Simulation summary

CdCl2-type cadmium dibromide (space group R-3m, rhombohedral), under uniaxial strain of +1.5% in the [11-20] direction; PBE+D3(BJ); lowest zone-centre optic mode frequency (negative when imaginary) 75.38 1/cm; mean phonon thermal conductivity κph at a temperature of 300 K 1.528 W/m·K; in-plane (⊥ c) lattice thermal conductivity at 300 K 1.974 W/m·K; c-axis κ_lat at 300 K 0.636 W/m·K; average lattice thermal conductivity of the isotopically pure crystal at 300 K 1.532 W/m·K
HfSiC2 (space group P-4m2, tetragonal), biaxial ε∥ = -1%, (001) plane; DFT (r2SCAN); ε⊥ (normal to the (001) plane) 0.870 %
Cr3Si-type V3Pt; DFT-PBEsol (remark: doubtful); dimensionless electron–phonon coupling λel-ph 1.195; conduction-electron mean free path at 300 K 0.942 nm
half-Heusler LuNiSb (space group F-43m, cubic); PET-OMAD-S (machine-learned potential); polycrystalline longitudinal elastic wave velocity vl 4.260 km/s; vt (polycrystal) 2.344 km/s; Debye temperature ΘD from the average sound velocity 287.1 K; vs expt.: longitudinal speed of sound = 4.5 km/s (polycrystal, 295 K, ultrasonic pulse measurement), transverse speed of sound = 2.585 km/s (polycrystal, 295 K, ultrasonic pulse measurement)
GaAl2P2N (space group Cm, monoclinic); PBEsol+D3; directional harmonic mean hole mass ⟨1/mh*⟩⁻¹ 0.468 m0
Zr2Ag (space group I4/mmm); DFT-PBEsol; volume 20.6 Å³/atom; vs expt.: volume = 21.08 Å³/atom (diffraction)
NaYSe2 (space group R-3m); DFT-PBEsol; incompressibility 41 GPa
Cd4Te3S (space group P-43m); DFT-PBE; volume 34.0 Å³/atom
LaAl2Sb2 (space group P-3m1, trigonal); DFT-PBEsol; DOS near EF (about ±0.2 eV) 0.615 states/eV per atom; direction-averaged Drude plasma frequency 4.858 eV; intraband plasma frequency ωp (E ∥ ab) 5.345 eV; unscreened plasma frequency along c 3.697 eV; orientation-averaged ρλ product 13.43 10⁻¹⁶ Ω m²; in-plane ρλ product 11.25 10⁻¹⁶ Ω m²
alpha-molybdenum diboride; DFT-PBEsol; lattice parameter along the a axis 3.018 Å; unit-cell edge length c 3.275 Å; calculated density 7.558 g/cm³; average nearest-neighbour interatomic distance 1.959 Å; average bond length from Mo to its 12 closest atoms 2.391 Å; vs expt.: a = 3.04, c = 3.06 Å (C32, 68 at% B), density = 7780 kg/m³ (AlB2 type)
BeTe (space group F-43m), +1% uniaxial strain along [111]; PBE+D3(BJ); conduction-band effective mass 0.29 m0
MgCdHgS3 (space group P3m1, trigonal); PET-OMAD-S (machine-learned potential); incompressibility 58 GPa
Ta2AsP (space group P-6m2, hexagonal); DFT-PBEsol; in-plane ρλ product 69.76 10⁻¹⁶ Ω m²; bulk resistivity × MFP, c direction 40.22 10⁻¹⁶ Ω m²; Poisson's ratio νH in the Hill approximation 0.242; polycrystalline longitudinal elastic wave velocity vl 5.549 km/s; vt (polycrystal) 3.238 km/s; Debye temperature ΘD from the average sound velocity 422.4 K
RbS3Cl (space group R3m, rhombohedral); SevenNet-l3i5 (machine-learned potential); formation energy per atom -0.35 eV atom⁻¹
stishovite (silicon(IV) oxide) (space group P42/mnm, tetragonal); DFT-PBEsol; conduction-band effective mass 0.44 m0; vs expt.: SiO2 (amorphous): electron mass = 0.5 m_e (film, tunnelling effective mass, thermally grown thin oxide, Fowler-Nordheim tunnelling)
ZrNiGe (space group F-43m, cubic), lattice parameters set to TiNiGe values; DFT-PBEsol; net spin moment 0.00 μB per atom